Calculated properties

Formula  Symmetry  System  Functional  Remark  Result  measured
CrPt5P  P4/mmm, #123  spins ferromagnetic  PBEsol  -  E_f -0.3 eV/atom  -
CeCu2BiO2Se2  P4mm, #99  -  PBEsol  -  atomic volume 17 Å³ per atom  -
V6AgSe8  R-3, #148  -  r2SCAN  -  E_f -0.7 eV/atom  -
Ta2W4Mo  R-3m, #166  -  PET-OMat-S (machine-learned potential)  -  isotropic shear modulus μ (Hill approximation) 105.8 GPa; E_Hill 279.5 GPa; single-crystal elastic constant C11 397.9 GPa; single-crystal elastic constant C12 189.5 GPa; single-crystal elastic constant C13 197.0 GPa; single-crystal elastic constant C33 382.8 GPa  -
Hf3NbC2Si2  P3m1  -  HSE06  -  average DOS within approximately ±0.4 eV of the Fermi level 0.320 states/eV per atom  -
C10H10F4N2Zn  P21/c, #14  -  r²SCAN+D3(BJ)  -  E_f -0.6 eV/atom  -
L12 trinickel aluminide  -  -  LDA  -  average DOS within approximately ±0.2 eV of the Fermi level 1.082 states/eV per atom; Fermi velocity averaged over the Fermi surface 2.154 10⁵ m/s; degree of spin polarisation around EF -19.39 %; max. atomic spin moment ms 0.170 Bohr magnetons  ordered moment 0.075 μB (cubic Cu3Au type (L1_2), for Ni, magnetisation)
Y4Pd2ZnGa  R-3m, #166  -  HSE06  -  average DOS within approximately ±0.2 eV of the Fermi level 0.546 states/eV per atom  -
Ta2Mo2S7Te  P3m1, #156  +1% uniaxial strain along [1-100]  SCAN+rVV10  -  computed bandgap energy 0.0 eV  -
ordered InP0.25Sb0.75  I-42m, #121  -  HSE06  -  E_f -0.2 eV/atom  -
BaCa2Sn  Cmcm, #63  -  PBEsol  -  Debye temperature derived from elastic moduli 183.2 K  -
LuIrAl  P-62m, #189  -  r²SCAN+SOC  -  atomic volume 18 Å³ per atom  -
HfZrNiCo  F-43m, #216  on the lattice of HfZrRuCo  WC  -  computed bandgap energy 0.0 eV  -
NaIn2LaP2  P-3m1, #164  -  vdW-DF2  -  E_f -0.3 eV/atom  -
CoSnF6  I4/m, #87  spins alternating (001) planes  r2SCAN  doubtful: the run may have ended in a false, metastable or unconverged electronic or spin state  ΔE vs. the FM-initialized calculation -5.13 meV per Co atom  -
CaFePdSi2  I-4m2, #119  -  PBEsol  -  theoretical density 5.430 g/cm3; ⟨dNN⟩ 2.495 Å; cell length a 3.984 Å; unit cell dimension c 9.960 Å; ⟨dNN⟩ (Pd site, 4-fold coordination) 2.348 Å  -
MnGaGe  P4/nmm, #129  -  LDA+SOC  -  average DOS within approximately ±0.2 eV of the Fermi level 0.709 states/eV per atom; max. atomic spin moment ms 1.628 Bohr magnetons; largest orbital moment magnitude on any atom 0.023 Bohr magnetons  ordered moment 1.66 μB (Cu2Sb type, for Mn, M(I) site)
Ag2PdO2  Immm, #71  +2% biaxial strain in the (010) plane  PBEsol  -  atomic volume 14 Å³ per atom  unstrained Ag2PdO2 (Immm): volume 13.56 Å³/atom (diffraction)
Sn2N2BrI  Pmm2, #25  -  rev-vdW-DF2  -  isotropic shear modulus μ (Hill approximation) 24.50 GPa; E_Hill 60.26 GPa; Poisson's ratio νH in the Hill approximation 0.230  -
Cd2GeS4  I-42m, #121  -  MACE-MPA-0 (machine-learned potential)  -  isotropic shear modulus μ (Hill approximation) 12.12 GPa; E_Hill 32.04 GPa; single-crystal elastic constant C11 43.02 GPa; single-crystal elastic constant C12 21.83 GPa; single-crystal elastic constant C13 26.29 GPa; single-crystal elastic constant C33 35.49 GPa  -
RuNi5  Amm2, #38  -  PBEsol  -  maximum distance from Ni to its first-shell neighbors 2.566 Å  -
Pb3SnS4  P4/mmm, #123  P4/mmm order  PBEsol  -  atomic volume 25 Å³ per atom  -
B19 TiAu martensite  -  -  EAM (force field)  -  atomic volume 18 Å³ per atom  TiAu (Pm-3m): volume 17.23 Å³/atom (diffraction)
full-Heusler ZrCo2Ga  -  -  SOGGA  -  computed bandgap energy 0.0 eV  -